BAl$_{3}$N$_{2}$As$_{2}$ (No. 8)
functional: r2SCAN meta-GGA
E$_{f}$: -0.65 eV atom⁻¹

Pb$_{3}$SnSeTe$_{3}$ (No. 160)
functional: AM05
calculated lowest direct bandgap: 0.477 eV

AlAgSTe (No. 24), lattice fixed to that of AgGaSTe
functional: GW (G0W0@HSE06)
calculated band-gap energy: 2.23 eV

CsLiS (P4/nmm)
functional: r2SCAN meta-GGA
remark: doubtful
hole effective mass m$_{h}$* harmonically averaged over directions: 1.320 m0

barium scandium copper germanide (BaScCu$_{2}$Ge$_{2}$) (No. 164), lattice fixed to that of BaYCu$_{2}$Ge$_{2}$
functional: DFT (PBEsol)
ρ × λ parallel to the c axis: 31.58 10⁻¹⁶ Ω m²

barium magnesium oxide (BaMg$_{2}$O$_{3}$) (No. 71), (010) in-plane biaxial strain of -2.25%, no out-of-plane cell relaxation
functional: HSE06+BSE
binding energy of the first direct exciton: 0.605 eV
BSE refractive index at 589 nm: 2.012

YCu$_{2}$Al$_{3}$ intermetallic (No. 191)
functional: WC
density of states within about 0.2 eV of the Fermi energy: 0.263 states/eV per atom

Mo3As (Pm-3n), on the lattice of Nb3As
functional: HSE06 hybrid DFT
remark: doubtful; without LO-TO splitting
highest optical phonon frequency at Γ: 198 1/cm

Zn$_{4}$SeS$_{2}$Te (No. 8), uniaxial [100] strain of +1.2%
functional: r²SCAN+D4
total energy per atom referenced to zero strain: 0.825 meV/atom
σ (uniaxial, tension positive): 0.990 GPa

molybdenum boride (Mo$_{3}$B$_{2}$) (No. 127)
functional: DFT (PBEsol)
phonon-limited basal-plane resistivity at 300 K: 17.73 uOhm cm
c-axis ρ$_{e}$-ph at 300 K: 28.89 uOhm cm
electron-phonon coupling parameter: 0.613
mean free path l$_{e}$ of conduction electrons at 300 K: 4.799 nm

nickel aluminum phosphide (NiAlP) (No. 216)
functional: DFT-LDA
lowest optical-branch frequency at the BZ center (negative for an imaginary mode): 271.5 1/cm

CdBaOS (No. 186)
functional: DFT (PBEsol)
lowest optical-branch frequency at the BZ center (negative for an imaginary mode): 46.89 1/cm
direction-averaged optical dielectric constant: 5.173
directionally averaged long-wavelength refractive index: 2.275
n$_{e}$ − n$_{o}$: -0.220

strontium palladium phosphide (SrPdP) (No. 109), uniaxial [100] strain of -1.5%
functional: DFT-LDA
density of states within about 0.2 eV of the Fermi energy: 0.411 states/eV per atom
total energy per atom referenced to zero strain: 1.460 meV/atom
σ (uniaxial, tension positive): -1.451 GPa

alpha-lead(II) oxide (No. 129), uniaxial ε_[001] = +3%, ε$_{⊥}$ = 0
functional: r²SCAN+rVV10
calculated lowest direct bandgap: 2.612 eV
measured: unstrained PbO (P4/nmm): smallest direct gap = 2.84 eV (300 K, optical absorption)

Ti2TaMo3 (P3m1)
functional: r2SCAN meta-GGA
resistivity ρ at 300 K: 23.7 uOhm cm

Zr$_{2}$ZnAl intermetallic (No. 47)
functional: r2SCAN meta-GGA
density of states within about 0.2 eV of the Fermi energy: 0.676 states/eV per atom
average electron speed at the Fermi level: 3.430 10⁵ m/s
polarization-averaged intraband plasma energy: 3.839 eV
direction-averaged resistivity scaling figure of merit (ρ$_{0λ}$): 14.50 10⁻¹⁶ Ω m²